Simulation summary

Sr3TiPbO7 (I4mm) was studied in HLE17, where its calculated electronic band gap equals 1.79 eV.
trigonal Se (P3221) was studied in LDA, where its calculated smallest direct gap equals 0.413 eV. In the lab, Se (P3221) shows a smallest direct gap of 1.95 eV (at an unstated temperature).
YbTlBr3 (Pm-3m) was studied in HSE06 (remark: doubtful: two programs disagree under PBEsol), where its mean nearest-neighbour distance equals 3.047 Å, its a equals 5.628 Å and its average of the 12 shortest interatomic distances from the Tl site equals 3.979 Å.
Within r2SCAN+rVV10, Ni5CdP (P4/mmm) (on the lattice of Ni5InP) is found to have a density of states N(E) averaged over approximately EF ± 0.2 eV of 0.869 states/eV per atom.
Within rSCAN, 1T-MoS2 (P-3m1) (pressure: 1 GPa) is found to have a calculated electronic band gap of 0.00 eV.
Within LDA, CdNaSi (P4/nmm) is found to have an enthalpy of formation of 0.10 eV atom⁻¹.
Within HLE17, VMn3Ag3Te8 (R-3m) is found to have a magnetic moment of 0.90 μB per atom.
Within r2SCAN, Mg2Y6N (Fm-3m) (-1.6% biaxial strain in the (001) plane) is found to have a density of states N(E) averaged over approximately EF ± 0.2 eV of 0.815 states/eV per atom, a strain energy of 4.340 meV/atom and a half-trace of the in-plane stress tensor (compression negative) of -1.640 GPa.